Computed values

SrV3O7 (No. 59), substitutional In impurity at the vanadium site (In_V) (10-fold site), 1 out of 12; DFT-r2SCAN; calculated widest gap in the density of states around EF: 0.692 eV; calculated ε(lowest unoccupied) − ε(highest occupied): 0.143 eV
SrAl2S4 (Cccm), neutral O interstitial, 28-atom cell; DFT-PBEsol; calculated widest gap in the density of states around EF: 2.915 eV; calculated ε(lowest unoccupied) − ε(highest occupied): 2.915 eV
Mg2PN3 (Cmc21), Ni substituting for P, 1 in 6; DFT-r2SCAN; calculated widest gap in the density of states around EF: 2.924 eV; calculated ε(lowest unoccupied) − ε(highest occupied): 0.469 eV; vs measured: undoped Mg2PN3 (Cmc21): band gap = 5.0 eV (powder, diffuse reflectance)
stannite-type copper zinc tin sulfide; N12-SX; calculated widest gap in the density of states around EF: 1.219 eV; calculated ε(lowest unoccupied) − ε(highest occupied): 1.219 eV